Task: estimate the hybrid DFT (HSE06) result for SnCu3O4 [Pc].
Answer: calculated bandgap energy 0.00 eV

Q: What does hybrid DFT (HSE06) give for In2ZrCl6 [R-3]?
A: The calculated bandgap energy is 3.50 eV.

Task: estimate the DD-r2SCANH result for C3H12AlN [R3m] (+1.2% biaxial strain in the (11-20) plane).
Answer: calculated bandgap energy 8.95 eV

Task: estimate the r2SCAN50 result for Ag3AsS4 [Pmn21] (+4.5% shear strain between [100] and [010]).
Answer: calculated bandgap energy 4.36 eV

Task: estimate the HSE03 result for Hf2NbMn3 [R-3m].
Answer: calculated bandgap energy 0.00 eV

Task: estimate the hybrid DFT (HSE06) result for MgGa [C2/m].
Answer: calculated bandgap energy 0.00 eV

Task: estimate the TM result for TiCu2Al [Fm-3m] (-1.2% biaxial strain in the (111) plane).
Answer: calculated bandgap energy 0.00 eV

Q: What does hybrid DFT (HSE06) give for ZnPbTi4N2 [P-6m2] (+1.6% biaxial strain in the (0001) plane)?
A: The calculated bandgap energy is 0.00 eV.

Q: What does TASK give for Ni5In2Sn [I4/mmm]?
A: The calculated bandgap energy is 0.00 eV.

Task: estimate the HSEsol result for Fe4Ir2GaGe [P-4m2].
Answer: calculated bandgap energy 0.00 eV

Task: estimate the hybrid DFT (HSE06) result for Ga2Se2Te [I41md].
Answer: calculated bandgap energy 2.66 eV

Q: What does hybrid DFT (HSE06) give for Hf2IrPdSi2 [Pmn21]?
A: The calculated bandgap energy is 0.00 eV.

Q: What does DFT-PBEsol give for CoPtPdSi3 [P4mm] (at 10 GPa)?
A: The calculated bandgap energy is 0.00 eV.

Task: estimate the hybrid DFT (HSE06) result for CaVMnP2 [I-4m2] (remark: doubtful).
Answer: calculated bandgap energy 0.00 eV

Task: estimate the SCAN result for Au2CdZn [P4/mmm] (started as Cmmm).
Answer: calculated bandgap energy 0.00 eV

Q: What does evGW0@r2SCAN give for Mg3BN3 [P4/mmm] (+1.5% uniaxial strain along [001])?
A: The calculated bandgap energy is 2.10 eV.

Q: What does DD-r2SCANH give for Pb2ZrSnO6 [P4/mmm]?
A: The calculated bandgap energy is 3.93 eV.

Q: What does DFT-PBEsol give for Sn3SeTe2 [C2/c] (-2.4% biaxial strain in the (001) plane)?
A: The calculated bandgap energy is 0.00 eV.

Q: What does hybrid DFT (HSE06) give for Cu2ZnSnS4 [Ama2] (+0.8% uniaxial strain along [100])?
A: The calculated bandgap energy is 0.00 eV.

Q: What does HSE06+D3(BJ) give for GaSb5 [C2/c] (at 6 GPa)?
A: The calculated bandgap energy is 0.00 eV.

Task: estimate the hybrid DFT (HSE06) result for Sr2CaGa2P4 [P1] (+1.5% uniaxial strain along [100], other dimensions held).
Answer: calculated bandgap energy 1.82 eV

Task: estimate the HSEsol result for LiFeHfSnO6 [R3] (on the lattice of LiFeHfTiO6).
Answer: calculated bandgap energy 3.46 eV

Q: What does SCAN+rVV10 give for MgNiAgIn [P-42m]?
A: The calculated bandgap energy is 0.00 eV.

Task: estimate the HSEsol result for Sn9Si7 [P3m1] (at 6 GPa).
Answer: calculated bandgap energy 0.00 eV

Task: estimate the hybrid DFT (HSE06) result for NiRuAl3 [Cmcm].
Answer: calculated bandgap energy 0.00 eV

In experiments on unstrained Cu3Sn (Cmcm), the band gap is 0 eV (metallic, no gap).
Task: estimate the DFT-PBEsol result for Cu3Sn [P63/mmc] (+4.5% shear strain between [0001] and [11-20]).
Answer: calculated bandgap energy 0.00 eV

Task: estimate the LDA+SOC result for CoPt3 [Pm-3m] (-0.5% uniaxial strain along [001]).
Answer: calculated bandgap energy 0.00 eV

Q: What does PBEsol+DMFT give for Mn2CoPt2Pd3 [Amm2]?
A: The calculated bandgap energy is 0.00 eV.

Task: estimate the hybrid DFT (HSE06) result for Hf3Pd4Si4 [Immm].
Answer: calculated bandgap energy 0.00 eV

Q: What does hybrid DFT (HSE06) give for Pb2GeBeTe4 [Cmmm]?
A: The calculated bandgap energy is 0.35 eV.

Task: estimate the r2SCAN+rVV10 result for Rb8SeSTe2 [P2/m].
Answer: calculated bandgap energy 2.04 eV

Task: estimate the hybrid DFT (HSE06) result for SnGe12Si [R3m].
Answer: calculated bandgap energy 0.21 eV